Computed values

r²SCAN gives Ga2AlNAs2 [I-4m2] (at 5 GPa) (remark: without LO-TO splitting) a top optical phonon of 497 cm-1. PBE0-1/3 predicts that Cd1 Mg2 O4 Zn1 [#121] has a computed band gap of 4.45 eV. r²SCAN gives F1 H3 Lu4 O4 [#6] a hole mass (harmonic mean over directions) of 0.866 m_e, a highest zone-centre vibration of the computed cell of 1136 cm⁻¹ and an energy of mixing from LuOH and LuOF in the R-3m structure of 8.367 meV/atom. SevenNet-0 (machine-learned potential) predicts that Ir1 Na1 Te2 [#164] has a lowest optical phonon at the zone centre (negative if imaginary) of 84.92 cm⁻¹. r²SCAN predicts that Cd4ZnSe2Te3 [Imm2] has an energy of formation of -0.63 eV/atom. GGA-PBEsol predicts that Cl3 Cs2 F2 Zn1 [#38] has a volume of 26.2 Å³/atom. MACE-MPA-0 (machine-learned potential) predicts that Mo1 Ta3 W2 [#35] (remark: without LO-TO splitting) has a top optical phonon of 201 cm-1. GGA-PBEsol predicts that Al1 O1 Sc2 Ti1 [#123] has an energy of formation of -1.44 eV/atom. PET-OMAD-S (machine-learned potential) predicts that antiperovskite Sc3BIn [Pm-3m] has a shear modulus (Hill average) of 47.11 GPa, a Young's modulus (Hill average) of 116.9 GPa, an elastic constant C11 of 156.9 GPa, an elastic constant C12 of 34.23 GPa, an elastic constant C44 of 39.45 GPa and a highest zone-centre vibration of the computed cell of 471.1 cm⁻¹. GGA-PBEsol predicts that Mg1 Sn2 [#12] has an energy of formation of -0.07 eV/atom. GGA-PBEsol predicts that gamma-P3N5 [Imm2] (-2% uniaxial strain along [100]) has a volume of 9.2 Å³/atom. As measured, unstrained P3N5 (Imm2) has a volume of 9.25 Å³/atom (diffraction). OFR2 gives Au1 Pt2 Sc3 [#123] an energy of formation of -1.11 eV/atom. HISS gives Ca3SnSe4 [P4/mmm] a computed band gap of 0.79 eV. HSE06 predicts that Ag1 Au2 Cu1 In1 [#156] has a computed band gap of 0.00 eV. LAK predicts that Mg2YAu2 [I4/mmm] has a computed band gap of 0.00 eV. HSE03 gives C2 Ga1 Zn1 Zr4 [#187] a computed band gap of 0.00 eV. r²SCAN gives As2 Ga1 In4 Sb3 [#160] an energy of formation of -0.27 eV/atom. GW (G₀W₀@HSE06) predicts that B1 P1 [#187] (-1% [1-100] uniaxial strain) has a computed smallest direct gap of 1.399 eV. Experiment gives B1 P1 (F-43m) a smallest direct gap of 4.25 eV (film, photo- and electroreflectance). MACE-MPA-0 (machine-learned potential) predicts that Na2 Pd3 [#71] has a volume of 21.3 Å³/atom. sX-LDA predicts that Al1 Au1 S1 Se1 [#3] (remark: doubtful: it includes the strain energy of another functional's geometry) has an energy of mixing from AuAlS2 and AuAlSe2 in the P2/c structure of 6.996 meV/atom. PBEsol+D3(BJ) gives beta-Lu2Si2O7 (+1.5% equibiaxial strain in (100)) a volume of 12.5 Å³/atom. Experimentally, unstrained Lu2Si2O7 (C2/m) has a volume of 12.51 Å³/atom (293 K, diffraction). SCAN gives Bi1 Cu1 O4 [#65] (-1% equibiaxial strain in (001)) a density of states within about 0.2 eV of the Fermi level of 0.376 states/eV per atom. vdW-DF3-opt2 gives Au1 Bi1 Ca2 [#71] a computed band gap of 0.00 eV. SCAN0 gives Al2 B1 In1 N1 P3 [#8] (remark: doubtful: it includes the strain energy of another functional's geometry) an energy of mixing from Al3BNP3 and In3BNP3 in the Cm structure of -70.24 meV/atom. optPBE-vdW predicts that Cs1 Cu1 Se1 [#63] (+2.4% [100] uniaxial strain) has a computed smallest direct gap of 1.606 eV. optB88-vdW predicts that Cd3 Ga3 I3 Se1 Te2 [#157] has a volume of 33.2 Å³/atom. PET-OMat-S (machine-learned potential) gives B2 Co3 Y1 [#191] (pressurized to 10 GPa) a lowest optical phonon at the zone centre (negative if imaginary) of 168.7 cm⁻¹. HSE06 predicts that Cu2 Mg1 O2 Se2 Sr2 [#139] has a computed smallest direct gap of 2.381 eV, a hole mass (harmonic mean over directions) of 0.593 m_e, a shear modulus (Hill average) of 48.48 GPa, a Young's modulus (Hill average) of 119.8 GPa, an elastic constant C11 of 165.0 GPa and an elastic constant C12 of 56.08 GPa. BLYP gives Ag1 S1 Se1 Tl1 [#24] an energy of formation of -0.23 eV/atom. HSE06 gives Au1 Ga2 La3 [#123] (remark: without LO-TO splitting) a top optical phonon of 126 cm-1. r²SCAN gives Hg4 S4 Sn1 Te1 [#160] a density of states within about 0.2 eV of the Fermi level of 0.224 states/eV per atom. GGA-PBEsol gives Ag3 Ga1 Sr1 [#107] a volume of 22.0 Å³/atom.